When W₃VS₆Se₂ [Imm2] is calculated with rev-vdW-DF2, the theoretical band-gap energy is 0.0 eV. Experiment gives unstrained NaF (Fm-3m) a band gap of 11.0 eV. When rock-salt sodium fluoride [Fm-3m] (+2% axial strain along [110] at fixed cross-section) is calculated with GW (G0W0 from PBE), the theoretical band-gap energy is 10.2 eV. When CePdSn [F-43m] is calculated with HSE, the theoretical band-gap energy is 0.7 eV. In the lab, Mo0.25W0.75S2 (alloy, P63/mmc) shows an optical gap of 1.9 eV (1 layer, reflectance contrast at room temperature). When W3MoS8 [P-6m2] (-1.5% biaxial strain in the (0001) plane) is calculated with LDA, the theoretical band-gap energy is 0.8 eV. We ran GGA-PBEsol on aluminium tantalate [Cmc2₁] (in the unit cell of ScTaO₄) and found that its theoretical band-gap energy is 3.5 eV. We ran rSCAN on CaIn₂Si₂O₈ [P-3c1] and found that its theoretical band-gap energy is 3.2 eV. We ran LDA on MnFe₂Co₃ [Cmmm] and found that its theoretical band-gap energy is 0.0 eV. We ran GGA-PBE on MoTa₂VO₈ [Cm] ((001)-plane biaxial strain: -0.5%) and found that its theoretical band-gap energy is 0.0 eV. When HfSSe [P3m1] (under +1.5% shear between [1-100] and [11-20]) is calculated with LDA, the theoretical band-gap energy is 0.4 eV. We ran PBE0 on Ti₄PdPt₃Si₄ [P-43m] and found that its theoretical band-gap energy is 2.3 eV. In experiments on ZrTiO4 (alloy, Pbcn), the band gap is 3.65 eV (diffuse reflectance at room temperature). We ran GGA-PBE on zirconium titanate [I-4m2] and found that its theoretical band-gap energy is 2.3 eV. When Ti₂VMoN₂ [Imm2] is calculated with GGA-PBEsol, the theoretical band-gap energy is 0.0 eV. We ran GGA-PBEsol on CaMnIrP₂ [I-4m2] (in the unit cell of CaMnCoP₂) and found that its theoretical band-gap energy is 0.0 eV. Experiment gives unstrained ZnSnO3 (R-3) a band gap of 3.7 eV (powder, optical absorption). When ilmenite-type ZnSnO3 [R-3] (+3% biaxial strain in the (0001) plane) is calculated with HSE, the theoretical band-gap energy is 2.8 eV. When erbium monosulfide [F-43m] ((001)-plane biaxial strain: -2.25%) is calculated with GGA-PBE, the theoretical band-gap energy is 0.0 eV. When Mo₃ReS₈ [Imm2] ((010)-plane biaxial strain: +1.5%) is calculated with PBE+D3(BJ), the theoretical band-gap energy is 0.0 eV.